First-principles data

Compound	Symmetry	Case	Method	Remark	Result	measured
ordered Sn0.5Si0.5O2	C2221	-	MACE-MPA-0 (machine-learned potential)	-	bulk modulus 19 GPa	-
ordered TlGaS0.5Se1.5	P3m1	-	r2SCAN+D3(BJ)-ATM	-	formation energy -0.43 eV/atom	-
Na2Pt	P63/mmc	under biaxial strain of +1% in the (10-10) plane	DFT-LDA	-	theoretical band gap 0.00 eV	-
YScGaN3	Imm2	under biaxial strain of -1.5% in the (001) plane	DFT (PBE)	-	theoretical smallest direct gap 1.428 eV	-
ordered Sc0.5In0.5N	P4/mmm	+1% strain applied along the [001] axis	DFT (PBEsol)	-	lowest optical phonon at the zone centre (negative if imaginary) 150.7 cm⁻¹	-
LuPb2TaO6	R3	-	MACE-MPA-0 (machine-learned potential)	-	elastic constant C44 38.06 GPa; Poisson's ratio (Hill average) 0.353; longitudinal speed of sound in a polycrystal 4.143 km/s; transverse speed of sound in a polycrystal 1.974 km/s; elastic Debye temperature 264.7 K	-
tausonite (strontium titanium oxide)	-	-	revTPSS	-	volume 12.1 Å³/atom	volume 11.91 Å³/atom (diffraction)
monoclinic silver monoxide	-	(001) biaxial strain, ε∥ = +1.6%, ε⊥ = 0	HSE06@PBE	doubtful: the step to a band edge, which was taken from another method's bands, may not hold here	theoretical band gap 0.64 eV	unstrained AgO (monoclinic, P21/c): band gap 0.7 eV
ordered Ta0.25Nb0.75C	Pm-3m	-	DFT (PBE)	-	density of states within about 0.2 eV of the Fermi level 0.351 states/eV per atom	-
ordered RbTa0.5Nb0.5O3	Fm-3m	-	DFT (PBE)	-	bulk modulus 177 GPa	-
yttrium niobate	P21/c	-	DFT (PBEsol)	doubtful	electron effective mass 0.66 m_e	-
ordered Mg0.5Zn0.5GeO3	R3	-	DFT (PBEsol)	-	elastic constant C13 88.23 GPa; elastic constant C33 270.6 GPa; elastic constant C44 55.64 GPa; Poisson's ratio (Hill average) 0.303; longitudinal speed of sound in a polycrystal 7.148 km/s; transverse speed of sound in a polycrystal 3.803 km/s	-
CSi5	P-6m2	under biaxial strain of -0.5% in the (0001) plane	DFT (r2SCAN)	-	volume 16.5 Å³/atom	-
copper(II) oxide	P42/mmc	-	DFT (r2SCAN)	-	density of states within about 0.2 eV of the Fermi level 0.552 states/eV per atom; mean Fermi velocity 2.973 10⁵ m/s; shear modulus (Hill average) 22.52 GPa; Young's modulus (Hill average) 64.62 GPa; elastic constant C11 226.4 GPa; elastic constant C12 88.15 GPa	CuO (C2/c): shear modulus 47 GPa (polycrystal, measured elastic data extrapolated to full density), Young's modulus 125 GPa (polycrystal, measured elastic data extrapolated to full density)
skutterudite iridium triantimonide	-	-1.6% strain applied along the [111] axis	hybrid DFT (HSE06)	-	theoretical smallest direct gap 0.702 eV	-
LiMg2Zn	Fm-3m	-	PBE+D3	-	volume 17.5 Å³/atom	-
Cs2MnI6O18	R-3	-	PBE+U	-	volume 17.9 Å³/atom	-
RbRu4O8	I4/m	+2.4% biaxial strain in the (001) plane	DFT (PBE)	-	density of states within about 0.4 eV of the Fermi level 0.698 states/eV per atom	-
VWSe4	-	sheet	DFT-LDA	-	density of states within about 0.2 eV of the Fermi level 0.683 states/eV per atom	-
Pb2CGe	Cm	-	DFT (PBEsol)	-	density of states within about 0.4 eV of the Fermi level 0.343 states/eV per atom	-
Cd2ZnTe3	Cmc21	(010) biaxial strain, ε∥ = +2%, ε⊥ = 0	DFT (PBEsol)	-	mean distance to the nearest neighbour 2.726 Å; shortest distance from Zn to its first shell of neighbours 2.652 Å; longest distance from Zn to its first shell of neighbours 2.703 Å	-
SrHfO3	R3m	-	hybrid DFT (HSE06)	-	theoretical band gap 5.31 eV	SrHfO3 (cubic perovskite, Pm-3m): band gap 6.1 eV
CsPbI3	P4/mbm	+2% biaxial strain in the (001) plane	DFT (PBE)	-	volume 52.4 Å³/atom	unstrained CsPbI3 (Pnma): volume 44.39 Å³/atom (293 K, diffraction)
Hf3Ti2CrN6	Pm	-	DFT (PBEsol)	-	magnetic moment 0.15 μB/atom	-
molybdenum phosphide	P63/mmc	under 10 GPa	DFT (r2SCAN)	-	density of states within about 0.4 eV of the Fermi level 0.386 states/eV per atom	-
ordered Cd0.5Zn0.5Te	P-4m2	under biaxial strain of -3% in the (001) plane	revTPSS	-	hole mass (harmonic mean over directions) 0.189 m_e; energy relative to the unstrained cell 11.29 meV/atom; mean in-plane stress, positive in tension -1.560 GPa	-
HfPb5C3Ge3	P3m1	under 4 GPa	r2SCAN+rVV10	-	density of states within about 0.4 eV of the Fermi level 0.408 states/eV per atom	-
BeSiCO	Pm	-	AM05	doubtful: it includes the strain energy of another functional's geometry	energy relative to the I212121 order 119.3 meV/atom	-
ordered ZnS0.25Se0.375Te0.375	Pm	-	GLLB-SC	-	electron effective mass 0.12 m_e	-
gamma-indium monoselenide	-	+2% [11-20] uniaxial strain, lateral dimensions fixed	PBE+D3(BJ)	-	theoretical smallest direct gap 0.152 eV	unstrained InSe (rhombohedral, R3m): smallest direct gap 1.35 eV
PbCd2I6	R3m	-	MACE-MPA-0+D3(BJ) (machine-learned potential)	-	bulk modulus 15 GPa	-
ordered In0.5Al0.5GaO3	Cm	+2.4% strain applied along the [100] axis	DFT (r2SCAN)	-	energy relative to the unstrained cell 3.393 meV/atom; uniaxial stress, positive in tension 1.237 GPa	-